Computed values

Crystal, Symmetry, System, Theory, Remark, Atomic volume [Å^3/atom], measured
SrCO3, Imm2, -, vdW-DF-C09, -, 13, SrCO3 (Pnma): volume = 12.84 Å³/atom (diffraction)
ScZr₄, I4/m, -, r2SCAN+rVV10, -, 23, -
Ruddlesden–Popper K₂SrTa₂O₇, -, external pressure of 9 GPa, DFT-PBEsol, -, 13, K2SrTa2O7 (I4/mmm) at ambient pressure: volume = 14.42 Å³/atom (diffraction)
Bi₂STeCl₂, P3m1, "ε_[0001] = -1%, uniaxial", rVV10, -, 31, -
CsLiCdS2, I-4m2, -, TM, -, 25, -
Co₂CuIn, P4/mmm, -, DFT-PBEsol, doubtful: it relaxed to a cell whose proportions differ from the given one's by over 8%, 13, -
W, Cccm, -, DFT-HSE06, -, 16, W (Im-3m): volume = 15.85 Å³/atom (diffraction)
AgCu₅, P4/mmm, "ε_[110] = -0.75%, uniaxial", DFT-r2SCAN, -, 12, -